Simulation summary

Crystal & Space group & Case & Theory & Remark & Result & lab value \\
\hline
WTeO6 & - & free-standing 2D crystal & DFT-PBEsol & doubtful & work function 9.5 eV & - \\
Pb2HgS2Se & P3m1 & - & PBE+U & - & mean electron effective mass 0.21 electron masses & - \\
In6PAs2Sb3 & Cm & - & DFT-PBE & - & formation energy 0.0 eV per atom & - \\
rhombohedral GaIn6P7 & R3m & -2.4% equibiaxial strain in (0001), other strain components zero & DFT (r2SCAN) & - & mean electron effective mass 0.13 electron masses & - \\
HfSTe & - & free-standing 2D crystal, under an in-plane biaxial strain of +1.5% & DFT (r2SCAN) & - & energy relative to the unstrained cell 5.621 meV/atom; mean in-plane stress, positive in tension 1.598 N/m & - \\
monoclinic PdCu5 & C2/m & +1.6% equibiaxial strain in (010), other strain components zero & DFT-PBE & - & mean distance to the nearest neighbour 2.602 Å; shortest distance from Pd to its first shell of neighbours 2.640 Å; longest distance from Pd to its first shell of neighbours 2.687 Å & - \\
CdHgBe2Se4 & P3m1 & - & optB88-vdW & - & hole mass (harmonic mean over directions) 0.246 m_e & - \\
monoclinic TiTa3Nb2C3 & Cm & (001)-plane biaxial strain: -1% & DFT (r2SCAN) & - & density of states within about 0.2 eV of the Fermi level 0.303 states/eV per atom; energy relative to the unstrained cell 3.922 meV/atom; mean in-plane stress, positive in tension -4.658 GPa & - \\
AlAgO3 & Pm-3m & - & MACE-MPA-0 (machine-learned potential) & - & elastic constant C11 241.9 GPa; elastic constant C12 111.8 GPa; elastic constant C44 -3.84 GPa & - \\
LaGdCuO4 & I4mm & - & MACE-MPA-0 (machine-learned potential) & - & formation energy -2.8 eV per atom & - \\
Ni4SiGe3 & Pm & - & DFT-PBEsol & - & volume 13 Å³ per atom & - \\
hexagonal VN & P6_3/mmc & - & DFT (LDA) & - & density of states within about 0.2 eV of the Fermi level 0.467 states/eV per atom; mean Fermi velocity 2.780 10⁵ m/s & - \\
hexagonal Ti2NI & P-6m2 & - & PET-OMAD-S (machine-learned potential) & - & lowest optical phonon at the zone centre (negative if imaginary) 156.9 cm⁻¹ & - \\
B20 RuGe & - & - & DFT-PBEsol & - & volume 14 Å³ per atom & - \\
monoclinic TaWMo2 & P2/m & - & DFT-PBE & - & lowest optical phonon at the zone centre (negative if imaginary) 142.1 cm⁻¹ & - \\
hexagonal LuGaO3 & P6_3/mmc & - & PET-MAD-S 1.6 (machine-learned potential) & - & volume 12 Å³ per atom & - \\
hexagonal Na3As & P6_3/mmc & - & DFT-PBEsol & - & volume 25 Å³ per atom & volume = 25.17 Å³/atom (diffraction) \\
hexagonal diamond Si & - & - & DFT-PBE & - & lattice constant a 3.850 Å; lattice constant c 6.363 Å; density 2.284 g/cm³; mean distance to the nearest neighbour 2.363 Å; shortest distance from Si to its first shell of neighbours 2.363 Å; longest distance from Si to its first shell of neighbours 2.380 Å & a = 3.8, c = 6.28 Å (δ, hP4, metastable, decompressed from β-Si); Si (diamond cubic, Fd-3m): density = 2329 kg/m³ (298 K) \\
tetragonal HfZrS4 & P-4m2 & - & DFT-PBEsol & - & formation energy -1.4 eV per atom & - \\
tetragonal Zr2NbMo2C5 & I4/mmm & - & DFT-PBE & - & density of states within about 0.2 eV of the Fermi level 0.403 states/eV per atom & - \\
orthorhombic ZrTi2MoSi8 & C222 & -3.6% strain along the [001] axis, no transverse cell relaxation & DFT-PBE & - & density of states within about 0.4 eV of the Fermi level 0.351 states/eV per atom; energy relative to the unstrained cell 22.26 meV/atom; uniaxial stress, positive in tension -13.56 GPa & - \\
V3Mn3Sn2 & Pm & -2% uniaxial strain along [010] & DFT-PBEsol & - & longest distance from V to its first shell of neighbours 3.171 Å; mean transverse strain 0.649 % & - \\
orthorhombic Sc2YN3 & Immm & - & DFT-PBE & - & lowest optical phonon at the zone centre (negative if imaginary) 112.5 cm⁻¹ & - \\
rhombohedral TiBiFe2O6 & R3 & external pressure of 9 GPa & SCAN & - & density of states within about 0.2 eV of the Fermi level 0.728 states/eV per atom; spin polarisation near the Fermi level -24.05 %; largest spin moment on one atom 3.836 μB & - \\